Ag5BiO4 (P21/c): theory against experiment

Volume. Calculations give 16.48 Å³/atom with r2SCAN and 17.05 Å³/atom with HSE06. Experiment gives 16.38 Å³/atom (diffraction).